compound	symmetry	system	expt.	theory	remark	result
CuS	P4₂/mmc	+1% [110] uniaxial strain, lateral dimensions fixed	-	MACE-MPA-0 (machine-learned potential)	-	energy difference ΔE with respect to the unstrained lattice 0.382 meV per atom; applied uniaxial stress (σ > 0 for tension) 0.683 GPa
SnGe₂Te₃	P3m1	-	-	PET-MAD-S 1.6 (machine-learned potential)	-	c44 29.18 GPa; polycrystalline Poisson's ratio ν (Hill average) 0.195; polycrystalline longitudinal elastic wave velocity vl 2.994 km s⁻¹; transverse elastic wave velocity in the polycrystal 1.843 km s⁻¹; θD from the mean sound velocity 195.6 K
YAuAl	F-43m	-	-	GGA-PBE	without LO-TO splitting	ω_max(Γ) 202 cm-1
delta′-Ti₂N	-	(001)-plane biaxial strain: +0.75%	unstrained Ti2N (P42/mnm): density 4.91 g/cm³ (X-ray density); unstrained Ti2N (delta', ThSi2 type, I41/amd): a = 4.198, c = 8.591 Å (298 K, composition about 38 at.% N)	GGA-PBEsol	-	unit cell dimension a 4.139 angstrom; c-axis lattice parameter 8.737 angstrom; D_calc 4.871 g/cc; mean nearest-neighbour distance 2.026 angstrom; d_min(Ti–first shell) 2.026 angstrom; longest Ti–neighbour distance in the first coordination sphere 2.075 angstrom
L12 Pt3Mn	Pm-3m	on the lattice of Pt3Zn	-	CHGNet 0.3.0 (machine-learned potential)	-	Hill-averaged shear modulus GH 22.40 GPa; E_VRH 64.03 GPa; c11 168.7 GPa; c12 141.8 GPa; c44 31.59 GPa; polycrystalline Poisson's ratio ν (Hill average) 0.429
FeCoAgPb	F4̄3m	-	-	GGA-PBE	-	D_calc 10.67 g/cc; mean nearest-neighbour distance 2.791 angstrom; unit cell dimension a 6.445 angstrom; avg. NN distance at the Ag site (8 neighbors) 2.791 angstrom
NaNbO₃	R3m	[11̄00], [112̄0] shear strain component = +4.5%	-	GGA-PBEsol	doubtful	harmonic mean of the directional hole effective masses 1.591 m_0
LuScNiO4	I4mm	-	-	MACE-MPA-0 (machine-learned potential)	without LO-TO splitting	ω_max(Γ) 795 cm-1
CdMnSSe	Cm	-	-	r²SCAN	doubtful: it includes the strain energy of another functional's geometry	E_f -0.9 eV per atom
AlB3N4	Imm2	at 1 GPa	-	GFN1-xTB (tight binding)	doubtful: it relaxed to a cell whose proportions differ from the given one's by over 8%	harmonic mean of the directional hole effective masses 1.343 m_0
VCo4Si10	I4/mmm	-	-	GGA-PBE	-	D_calc 4.695 g/cc; mean nearest-neighbour distance 2.330 angstrom; unit cell dimension a 3.690 angstrom; c-axis lattice parameter 29.48 angstrom; avg. NN distance at the V site (8 neighbors) 2.574 angstrom
TiTaCN	R3m	-	-	GGA-PBEsol	-	volume 10 Å³ per atom
CdZn4S5	R3m	-	CdZn4S5 (alloy, F-43m): band gap 3.25 eV (film, 190 nm, optical absorption)	PBE0	-	calculated smallest valence-to-conduction band gap at the same k-point 3.294 eV
TiSn₂S₆	-	sheet	-	HSE	-	calculated smallest valence-to-conduction band gap at the same k-point 1.803 eV
Hg3SSeTe	Imm2	-	-	revPBE	-	E_f -0.3 eV per atom
In₂NiSn	Fm3̄m	-	-	GGA-PBE	-	D_calc 7.651 g/cc; mean nearest-neighbour distance 3.061 angstrom; unit cell dimension a 7.070 angstrom; avg. NN distance at the In site (8 neighbors) 3.061 angstrom
FeCr₂O₄	Fd3̄m	(001)-plane biaxial strain: +1%	-	r2SCAN+rVV10	doubtful	DOS within ~0.4 eV of EF 0.385 states/eV per atom; spin polarization near the Fermi level 98.86 %
In₂SeS	P3m1	pressure: 4.5 GPa	-	PBE0@PBE	-	calculated band-gap energy 2.1 eV
Cr₂CoTl	Fm3̄m	-	-	SevenNet-l3i5 (machine-learned potential)	-	Hill-averaged shear modulus GH 30.89 GPa; E_VRH 86.79 GPa; c11 188.9 GPa; c12 133.9 GPa; c44 33.36 GPa; polycrystalline Poisson's ratio ν (Hill average) 0.405
Cs₂InTiH₆	Fm3̄m	-	-	HSE	-	net spin moment 0.1 μ_B/atom
SnO	Cmce	-	SnO (tP4, P4/nmm): density 6.45 g/cm³	rVV10	-	unit cell dimension a 4.620 angstrom; b 5.315 angstrom; c-axis lattice parameter 12.23 angstrom; D_calc 5.957 g/cc; mean nearest-neighbour distance 2.183 angstrom
SnO2	P42/mnm	on the lattice of RuO2	-	DFT-LDA	-	lowest zone-centre optic mode frequency (negative when imaginary) -221.4 cm-1
CaFe₂F₈	I422	-	-	r²SCAN	-	largest single-site spin moment (m_max) 4.270 μ_B
ZrCoBi	F4̄3m	-	-	GGA-PBE	without LO-TO splitting	ω_max(Γ) 213 cm-1
GaSbSeTe₂	-	sheet	-	GGA-PBE	doubtful	VBM depth below vacuum 4.7 eV
Al₃InN₄	Pm3̄m	-	-	r²SCAN	-	volume 10 Å³ per atom
SiGe	P3m1	(0001) biaxial strain, ε∥ = +1.6%, ε⊥ = 0	Si0.5Ge0.5 (diamond-type random alloy, Fd-3m): highest zone-centre phonon 490 cm⁻¹ (film, 300 K, Raman scattering)	PET-OMAD-S (machine-learned potential)	without LO-TO splitting	ω_max(Γ) 456 cm-1
SnSi₃O₈	C2/m	-	-	DFT-LDA	-	harmonic mean of the directional hole effective masses 1.299 m_0
Ru₂Rh₃Co₃	P3m1	-	-	r²SCAN	-	DOS within ~0.2 eV of EF 1.020 states/eV per atom; spin polarization near the Fermi level -31.17 %; largest single-site spin moment (m_max) 2.091 μ_B
InGa3As2Sb2	P3m1	+2.4% biaxial strain in the (0001) plane	-	GGA-PBE	-	volume 29 Å³ per atom
HgBa₂Ca₂Zn₃O₈	P4/mmm	+1.6% [100] uniaxial strain, lateral dimensions fixed	-	GGA-PBEsol	-	DOS within ~0.4 eV of EF 0.125 states/eV per atom; energy difference ΔE with respect to the unstrained lattice 1.533 meV per atom; applied uniaxial stress (σ > 0 for tension) 2.428 GPa
B2 AlIr	Pm3̄m	cell parameters taken from AlCu	-	GGA-PBE	-	average electron speed at the Fermi level 4.676 10⁵ m/s